Computed values

In experiments on ZnSnP2 (I-42d), the band gap is 1.68 eV. r2SCANh predicts that ordered chalcopyrite zinc tin diphosphide has a calculated band-gap energy of 1.80 eV.

Experiment gives CdSnAs2 (I-42d) a band gap of 0.26 eV. HSE06+D3 predicts that chalcopyrite CdSnAs2 (I-42d) has a calculated band-gap energy of 0.42 eV.

As measured, Li2In2GeSe6 (Cc) has a band gap of 2.3 eV. G₀W₀@HSE06 predicts that Li<sub>2</sub>In<sub>2</sub>GeSe<sub>6</sub> (Cc) (on the r2SCAN+rVV10 structure) has a calculated band-gap energy of 2.90 eV.

In experiments on BaAg2SnS4 (I222), the band gap is 1.88 eV (orthorhombic, single crystal). DFT-PBEsol gives BaAg<sub>2</sub>SnS<sub>4</sub> (I222) a calculated band-gap energy of 0.26 eV.

evGW0 predicts that LiBaB9O15 (R-3c) (on the r2SCAN structure) has a calculated band-gap energy of 9.37 eV.

optB88-vdW predicts that spinel trigermanium tetranitride has a calculated band-gap energy of 1.87 eV.

DD-r2SCANH with spin-orbit coupling gives KY(TeO<sub>3</sub>)<sub>2</sub> (Pnma) (on the r2SCAN structure) a calculated band-gap energy of 5.54 eV.

revPBE+D3 gives PbBrF (P4/nmm) a calculated band-gap energy of 2.78 eV.